1. FeVNb in Imma, same cell size and shape as NbMnFe: revTPSS computed Eg 0.00 eV
2. PtTa in P4/nmm, -1.5% equibiaxial strain in (100): r²SCAN+D3(BJ) computed Eg 0.00 eV [experiment: unstrained PtTa (phase not stated): band gap = 0 eV (a metal, no gap)]
3. AlAgS₂ in R3̄m, +2% equibiaxial strain in (0001): rev-vdW-DF2 computed Eg 1.84 eV [experiment: unstrained AlAgS2 (chalcopyrite, I-42d): band gap = 3.13 eV]
4. AlCuNiHf in F4̄3m: HSE06 hybrid DFT computed Eg 0.00 eV
5. RbTlHfF6 in P312, on the lattice of CsTlHfF6: r2SCAN meta-GGA computed Eg 5.54 eV
6. AlZnIr₂ in I4/mmm: HSE06 hybrid DFT computed Eg 0.00 eV
7. Mo₂Ti₂C₃ in I4/mmm: PBEsol+DMFT computed Eg 0.00 eV
8. cubic double perovskite WMgBa₂O₆: r²SCAN+SOC computed Eg 3.31 eV
9. HgCu₂Zr in Fm3̄m: HSE06 hybrid DFT computed Eg 0.00 eV
10. Zn₂AgY₃ in P3̄m1: HSE12s computed Eg 0.00 eV
11. SnTaBa₂O₆ in P4/mmm, uniaxial strain ∥ [110]: +1.5%, transverse dimensions constant: HISS computed Eg 0.00 eV
12. Cu₂Sc₂Ba₃O₅S₂ in I4/mmm: BEEF-vdW computed Eg 1.99 eV [experiment: band gap = 3.27 eV (powder, diffuse reflectance)]
13. CuBa₂O₃ in Immm: r²SCAN+D4 computed Eg 0.00 eV
14. ZnCdMg₂O₄ in I4̄2m, +1.6% equibiaxial strain in (001): r²SCAN+D3(BJ) computed Eg 1.94 eV
15. ScCuIn in P63/mmc: HSE06 hybrid DFT computed Eg 0.00 eV
16. In₅P₄Sb in I4̄, same cell size and shape as In₅As₄Sb: r2SCAN meta-GGA computed Eg 0.29 eV
17. HgGeF₆ in R3̄: HSE06 hybrid DFT computed Eg 4.88 eV
18. RhCoSi₄ in P4/mmm: DFT-LDA computed Eg 0.00 eV
19. Mo₃NbHf₂ in R3̄m: r2SCAN meta-GGA computed Eg 0.00 eV
20. SnHgCu₂S₄ in I4̄2m, -2.4% uniaxial strain parallel to [100]: r2SCAN meta-GGA computed Eg 0.00 eV [experiment: unstrained SnHgCu2S4 (I-42m): optical gap = 0.9 eV (at an unstated temperature)]
21. In₂Br₄ICl in Cm: HSE06+D3 computed Eg 3.48 eV
22. In3AlP3Sb in R3m: HISS computed Eg 1.27 eV
23. LuYLi₆As₄ in C2/m: r2SCAN meta-GGA computed Eg 0.47 eV
24. Zn₄BeSe₃Te₂ in Imm2: HSE06 hybrid DFT computed Eg 2.24 eV